Computed values

LDA run on CdCl2-type cadmium(II) bromide (space group #166), +4.5% strain applied along the [11-20] axis finished: average volume per atom = 27.4 A^3/atom
PBE run on hexagonal diamond (carbon) finished: average volume per atom = 5.7 A^3/atom [measured: volume 5.56 Å³/atom (diffraction)]
LDA run on cubic Pb3BaSe4 (space group #221) finished: average volume per atom = 29.3 A^3/atom
PBEsol run on ZnO (zinc(II) oxide), at a pressure of 12 GPa finished: average volume per atom = 11.0 A^3/atom [measured: ZnO (P63mc) at ambient pressure: volume 11.90 Å³/atom (293 K, diffraction)]
PW91 run on hcp Sc (space group P63/mmc), at 4.5 GPa finished: average volume per atom = 22.7 A^3/atom [measured: Sc (P63/mmc) at ambient pressure: volume 25.00 Å³/atom (diffraction)]
PBEsol run on tetragonal W2Ti (space group #139) finished: average volume per atom = 15.6 A^3/atom
PBE run on hexagonal diamond silicon (space group #194), at a pressure of 2 GPa finished: average volume per atom = 20.0 A^3/atom [measured: Si (Fd-3m) at ambient pressure: volume 20.02 Å³/atom (diffraction)]
LDA run on alpha-cesium chloride, at a pressure of 6 GPa finished: average volume per atom = 26.5 A^3/atom [measured: CsCl (Pm-3m) at ambient pressure: volume 35.04 Å³/atom (diffraction)]
PBEsol run on rock-salt silicon carbide (space group #225) finished: average volume per atom = 8.2 A^3/atom [measured: SiC (51-layer polytype, R3m): volume 10.34 Å³/atom (diffraction)]
PET-OMAD-S (machine-learned potential) run on AuCu3-type Pt3Y finished: average volume per atom = 16.7 A^3/atom [measured: volume 16.93 Å³/atom (diffraction)]
r2SCAN run on Zr (space group Fm-3m) finished: average volume per atom = 23.3 A^3/atom [measured: Zr (Im-3m): volume 23.72 Å³/atom (diffraction)]
PBEsol run on orthorhombic ordered Sn0.25Si0.75 (space group #42) finished: average volume per atom = 24.5 A^3/atom
LDA run on rhombohedral LaCsS2 (space group #166) finished: average volume per atom = 30.5 A^3/atom
r2SCAN run on cubic Mg2Si (magnesium silicide) (space group #225), -2.25% strain applied along the [110] axis finished: average volume per atom = 20.8 A^3/atom [measured: unstrained Mg2Si (Fm-3m): volume 21.34 Å³/atom (diffraction)]
LDA run on rhombohedral AlAg (space group #166) finished: average volume per atom = 15.8 A^3/atom [measured: volume 17.18 Å³/atom (diffraction)]
WC run on wurtzite boron phosphide finished: average volume per atom = 11.6 A^3/atom [measured: BP (F-43m): volume 11.68 Å³/atom (diffraction)]
PET-MAD-S 1.6 (machine-learned potential) run on rock-salt barium telluride, +1.5% strain applied along the [001] axis finished: average volume per atom = 44.2 A^3/atom [measured: unstrained BaTe (Fm-3m): volume 42.62 Å³/atom (diffraction)]
PET-OMat-S (machine-learned potential) run on rock-salt tantalum monocarbide finished: average volume per atom = 11.2 A^3/atom [measured: volume 11.04 Å³/atom (diffraction)]
PBEsol run on tetragonal LiTi2 (space group #139) finished: average volume per atom = 17.8 A^3/atom
r2SCAN run on NbSiAs (space group P4/nmm) finished: average volume per atom = 16.2 A^3/atom [measured: volume 16.04 Å³/atom (diffraction)]
SevenNet-0 (machine-learned potential) run on rhombohedral ZnK4As2 (space group #166), at a pressure of 1 GPa finished: average volume per atom = 35.0 A^3/atom [measured: ZnK4As2 (R-3m) at ambient pressure: volume 36.67 Å³/atom (293 K, diffraction)]
r2SCAN run on AgCuGa (space group P3m1) finished: average volume per atom = 15.0 A^3/atom
PET-OMAD-S (machine-learned potential) run on BaCuSF (space group P4/nmm) finished: average volume per atom = 18.4 A^3/atom
PET-OMAD-S (machine-learned potential) run on rhombohedral ordered Sn0.125Si0.875 (space group #160) finished: average volume per atom = 21.6 A^3/atom
LDA run on tetragonal InYN2 (space group #115) finished: average volume per atom = 16.3 A^3/atom
r2SCAN+SOC run on tetragonal Nb2CuRu (space group #123) finished: average volume per atom = 15.6 A^3/atom
r2SCAN run on θ-TaN (space group P-6m2) finished: average volume per atom = 10.8 A^3/atom [measured: volume 10.78 Å³/atom (diffraction)]
PBEsol run on cubic GaB3As4 (space group #215) finished: average volume per atom = 15.7 A^3/atom
PBE run on fluorite-type lutetium dihydride (space group #225) finished: average volume per atom = 10.5 A^3/atom [measured: volume 10.62 Å³/atom (diffraction)]
PBEsol run on K8TeSe3 (space group Pm-3m) finished: average volume per atom = 38.6 A^3/atom
PBEsol run on AlB2-type niobium diboride (space group #191), -2% strain applied along the [11-20] axis finished: average volume per atom = 9.0 A^3/atom
r2SCAN run on B2 InRh finished: average volume per atom = 16.4 A^3/atom [measured: volume 16.32 Å³/atom (diffraction)]